TiVSi₄ [F222], -1% biaxial strain in the (100) plane | AM05 | electronic DOS in a window of about ±0.2 eV centered on the Fermi energy 0.312 states/eV per atom
PtCu₆ [R3̄m] | EAM (force field) | lowest ω_opt(Γ) (< 0 if imaginary) 36.76 cm-1
rhombohedral BaTiO3 [R3m] | DFT-PBE | average volume per atom 14 Å3/atom; vs expt.: volume 12.84 Å³/atom (diffraction)
Sn₇ZnO₈ [Pmm2], -1.5% biaxial strain in the (001) plane, other dimensions held | PBE+D3(BJ) | hole effective mass mh* harmonically averaged over directions 1.775 m0 | strain energy 4.649 meV atom⁻¹ | ⟨σ∥⟩ (tension positive) -2.649 GPa
hcp rhenium | PET-OMAD-S (machine-learned potential) | lowest ω_opt(Γ) (< 0 if imaginary) 114.5 cm-1
Bi₃AsSe₆, sheet, +1.2% uniaxial strain along a shortest lattice vector | PBE0@PBE | calculated minimum direct energy gap 2.221 eV
RuCoNi₂B₄ [Pm] | SevenNet-l3i5 (machine-learned potential) | E_f -0.3 eV per atom
NbV [Cmmm], +2.4% biaxial strain in the (010) plane, other dimensions held | DFT-PBE (remark: without LO-TO splitting) | highest-frequency Γ mode without LO–TO splitting 209 cm-1
zircon-type scandium phosphate [I4₁/amd], +1% biaxial strain in the (001) plane, other dimensions held | hybrid DFT (HSE06) | calculated minimum direct energy gap 6.926 eV
In₂GeSiO₇ [Cm] | DFT (r2SCAN) | effective mass of electrons 0.32 m0
cadmium telluride, -3% biaxial strain in the (001) plane | Stillinger-Weber (force field) | lowest ω_opt(Γ) (< 0 if imaginary) 205.3 cm-1
rock-salt gallium nitride [Fm3̄m] | DFT-PBEsol | average volume per atom 9 Å3/atom; vs expt.: GaN (P63mc): volume 11.52 Å³/atom (diffraction)
TaV3Si3Ge [Pmm2], on the lattice of TaTi3Si3Ge | DFT-PBEsol | mean nearest-neighbor separation 2.554 angstrom | average V-site bond length (12 nearest neighbors) 2.774 angstrom
In₂AlP₂As [Cm], -2% uniaxial strain along [010] | DFT-PBEsol | longest center-to-vertex distance in the Al coordination polyhedron 2.452 angstrom | average lateral strain 0.554 %
Ga₄TeSe₂S [P3m1], P3m1 order with 0% unlike pairs | PBE+D3(BJ) | crystallographic density Dx 4.937 g/cm^3 | mean nearest-neighbor separation 2.473 angstrom | lattice constant a 3.819 angstrom | c-axis length 31.76 angstrom
aluminum antimonide | DFT (r2SCAN) | hole effective mass mh* harmonically averaged over directions 0.204 m0; vs expt.: hole mass 0.4 m_e